Q: What does optB88-vdW give for HfZr<sub>2</sub>N<sub>3</sub> (Immm, no. 71) ((100) in-plane biaxial strain of -1%)?
A: The D(E) averaged from about 0.2 eV below to about 0.2 eV above E<sub>F</sub> is 0.316 states/eV per atom.

Task: estimate the GGA-PBEsol result for hexagonal diamond Sn (P63/mmc).
Answer: B<sub>0</sub> 42 GPa
Experimentally, Sn (I41/amd) has a bulk modulus of 58 GPa (polycrystal, 293 K).

Task: estimate the MACE-MPA-0 (machine-learned potential) result for SrMgCuAs<sub>2</sub> (P3m1, no. 156).
Answer: B<sub>0</sub> 49 GPa

Task: estimate the GGA-PBEsol result for a 2D form of ZrVSe<sub>2</sub>Te<sub>2</sub> (isotropic in-plane strain of +2.4%) (remark: doubtful).
Answer: E<sub>vac</sub> − E<sub>F</sub> 5.01 eV

Task: estimate the PET-OMat-S (machine-learned potential) result for Cr3Si-type Mo<sub>3</sub>Os ((001) in-plane biaxial strain of +2.4%).
Answer: V/N 16.0 Å³/atom
Measurements on unstrained Mo3Os (Pm-3n) find a volume of 15.34 Å³/atom (diffraction).

Q: What does PBE+U give for HfGeO4 (Cmmm)?
A: The B<sub>0</sub> is 205 GPa.
Experiment gives HfGeO4 (I41/a) a bulk modulus of 242 GPa (high-pressure angle-dispersive powder X-ray diffraction).

Q: What does LDA give for GaIn2As3 (Cmcm) (at 4 GPa)?
A: The D(E) averaged from about 0.4 eV below to about 0.4 eV above E<sub>F</sub> is 0.440 states/eV per atom.

Q: What does LDA give for SrCu<sub>2</sub>O<sub>3</sub> (Cmmm, no. 65) (P = 1.5 GPa)?
A: The lowest zone-center optical phonon frequency (negative if imaginary) is 118.7 1/cm.